Simulation summary

HSE06 gives Nb2MoO8 [Cmm2, orthorhombic] (pressurized to 2.5 GPa) a calculated energy gap of 2.50 eV.

SOGGA predicts that Ce3Co2Zn2 [C2/m, monoclinic] (pressurized to 9 GPa) has an atomic volume of 16.8 Å³/atom.

r2SCAN gives FrRb2VTe4 [I-42m, tetragonal] (keeping the FrRb2TaTe4 lattice) a harmonic mean of the directional hole effective masses of 0.907 m0.

rev-vdW-DF2 predicts that 1T-stannic selenide has a m_e* of 0.26 m0. Measurements on it find an electron mass of 2.9 m_e (trigonal, density-of-states).

WC gives MoCo4Cu [I422] a magnetic moment of 0.51 μ_B/atom.

HSE06 predicts that BaAgPO4 [P-42c] has a calculated smallest direct gap of 4.159 eV and a median photon energy hν for optical transitions of 12.46 eV.

SOGGA gives a sheet of NpSO5 an enthalpy of formation of -2.02 eV atom⁻¹.

PBEsol gives Zr2MgN [Cmcm, orthorhombic] a Debye temperature (elastic) of 451.0 K.

r2SCAN predicts that Mg6BiSbN [F-43m, cubic] ((001)-plane biaxial strain: +2%) has a crystallographic density D_x of 4.531 g/cm^3, a mean nearest-neighbour distance of 2.386 Å, a min. Sb–1NN distance of 3.144 Å, a d_max from Sb to its first coordination shell of 3.223 Å and a strain perpendicular to the (001) plane of -3.124 %.

r2SCAN gives Ca2SF2 [P-3m1, trigonal] a K_0 of 73 GPa.

PET-MAD-S 1.6 (machine-learned potential) gives ordered Hf0.5Zr0.5Sb0.5P0.5 [P-6m2, hexagonal] a K_0 of 118 GPa.

r2SCAN predicts that Y3Ir [Cmcm, orthorhombic] (pressurized to 4 GPa) has a density of electronic states g(E) within roughly 0.2 eV on either side of the Fermi level of 0.932 states/eV per atom.

r2SCAN gives ordered La3MnIn0.5Ga0.5S7 [P3, trigonal] (ferromagnetically ordered) a largest local spin magnetic moment μ_spin of 4.410 μB.

PBEsol gives caesium silver bismuth chloride double perovskite [Fm-3m, cubic] ((001)-plane biaxial strain: -1.5%) an atomic volume of 29.9 Å³/atom. In the lab, unstrained Cs2AgBiCl6 (Fm-3m) shows a volume of 31.43 Å³/atom (293 K, diffraction).

r2SCAN gives ZrTaV6 [Amm2] a crystallographic density D_x of 7.949 g/cm^3, a mean nearest-neighbour distance of 2.583 Å, a lattice parameter a of 4.318 Å, a lattice constant b of 6.300 Å, a c lattice constant of 8.874 Å and an average V-site bond length (first coordination sphere) of 2.830 Å.

PBEsol predicts that Pd2AuSn [P4/mmm, tetragonal] (remark: without LO-TO splitting) has a highest phonon wavenumber at q = 0 (without LO–TO splitting) of 190 cm-1.